Computed values

HSE06 hybrid DFT run on hexagonal TlYbSe2 (P6_3/mmc, No. 194) (remark: 4f levels left out) finished: theoretical E_g^dir = 2.765 eV, harmonic mean of the directional hole effective masses = 0.261 m₀
SG4 run on rhombohedral SnIn2Se4 (R-3m, No. 166), R-3m order with 40% unlike pairs finished: D(E) averaged from about 0.4 eV below to about 0.4 eV above E_F = 0.152 states/eV per atom
TPSS run on rhombohedral MoTiCSi (R3m, No. 160) finished: theoretical band gap = 0.00 eV
r2SCAN meta-GGA run on monoclinic YSc4BN6 (P2/m, No. 10) finished: CBM effective mass = 0.26 m₀
DFT (PBEsol) run on tetragonal La2NiSnO6 (P4/mmm, No. 123), at 6 GPa finished: D(E) averaged from about 0.2 eV below to about 0.2 eV above E_F = 0.159 states/eV per atom, degree of spin polarisation around E_F = 11.92 %, maximum local spin moment = 0.414 μ_B
DFT-LDA run on monoclinic C2H6Zn (P2_1/c, No. 14), at 1 GPa (remark: doubtful) finished: harmonic mean of the directional hole effective masses = 1.832 m₀
MACE-MPA-0 (machine-learned potential) run on tetragonal VNi (P4/mmm, No. 123) finished: volume = 12.1 Å³/atom
DFT-LDA run on α-O (C2/m), at 1.5 GPa (remark: doubtful) finished: harmonic mean of the directional hole effective masses = 4.052 m₀
MACE-MPA-0 (machine-learned potential) run on In2Cu2Hf2Se5S (Pm), +3% uniaxial strain along [100] finished: volume = 24.9 Å³/atom
DFT (PBEsol) run on tetragonal Li2EuGeS4 (I-42m, No. 121), -0.75% biaxial strain in the (100) plane finished: maximum local spin moment = 6.601 μ_B, strain energy = 0.747 meV/atom, ⟨σ_∥⟩ (tension positive) = -0.687 GPa
DFT (PBEsol) run on orthorhombic ZrTiO4 (zirconium titanate) (Pmmm, No. 47), +1.2% uniaxial strain along [010] (remark: doubtful) finished: CBM effective mass = 1.00 m₀
HSE06 hybrid DFT run on tetragonal RbNaBa2P2 (P-4m2, No. 115) finished: c33 = 51.42 GPa, c44 = 6.11 GPa, Poisson's ratio (Hill) = 0.328, longitudinal sound velocity v_l (polycrystalline) = 3.442 km/s, transverse acoustic velocity v_T in polycrystalline form = 1.742 km/s, elastic-constant Debye temperature T_D = 176.3 K
PET-OMat-S+D3(BJ) (machine-learned potential) run on Ag2LaSbTe3S (Pm) finished: B_0 = 48 GPa
LDA (VWN) run on Hf5Te4 (I4/m) finished: D(E) averaged from about 0.2 eV below to about 0.2 eV above E_F = 0.561 states/eV per atom
r²SCAN+SOC run on tetragonal VGe2 (vanadium digermanide) (I4/mmm, No. 139) finished: volume = 14.5 Å³/atom
DFT (PBEsol) run on Bi (Pnma), at 4 GPa finished: volume = 30.4 Å³/atom; vs experimental value: Bi (R-3m) at ambient pressure: volume 35.39 Å³/atom (diffraction)
DFT (PBEsol) run on Sc2ZrTiCo4 (P4/mmm), +3.6% biaxial strain in the (100) plane, other dimensions held finished: D(E) averaged from about 0.2 eV below to about 0.2 eV above E_F = 0.578 states/eV per atom, degree of spin polarisation around E_F = 35.60 %, maximum local spin moment = 0.819 μ_B, strain energy = 35.11 meV/atom, ⟨σ_∥⟩ (tension positive) = 10.16 GPa
r2SCAN meta-GGA run on monoclinic TiWAl6 (C2/m, No. 12), +0.5% uniaxial strain along [100] finished: volume = 15.2 Å³/atom
DFT (PBEsol) run on rhombohedral FeSe (iron selenide) (R-3m, No. 166) finished: D(E) averaged from about 0.4 eV below to about 0.4 eV above E_F = 0.784 states/eV per atom, highest phonon frequency at q = 0 for the cell used in the calculation = 217.5 cm⁻¹, maximum local spin moment = 2.749 μ_B
PBEsol+DMFT run on tetragonal Sc3Ni2Ag (P4/mmm, No. 123) finished: maximum long-time d-shell magnetic moment in the paramagnetic phase = 0.065 μ_B, largest instantaneous d-electron local moment = 1.017 μ_B, quasi-particle mass in units of the bare band mass = 1.107
DFT (PBEsol) run on orthorhombic TaIr2 (Cmmm, No. 65), -4.5% uniaxial strain along [100] finished: D(E) averaged from about 0.2 eV below to about 0.2 eV above E_F = 0.490 states/eV per atom, strain energy = 32.44 meV/atom, axial stress under uniaxial loading (tensile positive) = -14.86 GPa
MACE-MPA-0 (machine-learned potential) run on monoclinic Y2PdSi (P2_1/m, No. 11) (remark: without LO-TO splitting) finished: highest Γ-point phonon frequency = 238 cm⁻¹
HSE06 hybrid DFT run on AlVNb2O8 (Cm), spins alternating (001) planes finished: theoretical band gap = 2.73 eV
DFT (PBEsol) run on rhombohedral MgSnN2 (magnesium tin nitride) (R-3m, No. 166) finished: E_form = -0.40 eV atom⁻¹